1. CoMgO₂ in R3̄m: r2SCAN maximum local spin moment 2.657 Bohr magnetons
2. VCrO₄-III, uniaxially strained by -1.5% along [001], zero transverse strain: HSE06 maximum local spin moment 2.851 Bohr magnetons; vs expt.: unstrained VCrO4 (Cmcm): ordered moment 2.1 μB (powder, for Cr, 4.2 K, low-resolution neutron diffraction)
3. cubic SnK₂Br₆ in Fm3̄m: HSE06@PBE theoretical lowest direct bandgap 2.124 eV
4. BiScO₃ in R32: PBEsol theoretical density 7.227 g cm⁻³, mean distance to the closest neighbouring atom 2.163 Å, length of lattice vector a 5.709 Å, c lattice constant 14.74 Å, Bi-site bond length averaged over the 6 nearest neighbours 2.386 Å
5. beta-Si3N4 in P63/m, at 6 GPa: PBEsol low-frequency dielectric constant 8.1; vs expt.: Si3N4 (β, P63/m) at ambient pressure: static permittivity 7.9 (ceramic, 298 K)
6. BeGeF₄ in Pnma: LAK electron band mass 0.98 m₀
7. ZrSiC2 in R3m: PBE ΔHf 0.00 eV per atom
8. MoZrN₂ in P3̄m1: PBE DOS within ~0.2 eV of EF 0.323 states/eV per atom, average band velocity magnitude at EF 3.483 10⁵ m/s
9. NaOH in P2₁/m: GW (G₀W₀@PBEsol) theoretical energy band gap 6.26 eV
10. PbNa₄O₄ in P1̄, in the Na₄SnO₄ lattice: PBEsol electron band mass 0.37 m₀
11. TaInSr₂O₆ in I4/m: r2SCAN relative energy E_rel (reference: C2/m structure) 3.15 meV/atom
12. Y2TaNbO8 in C2: MACE-MPA-0 (machine-learned potential) bulk modulus K 141 GPa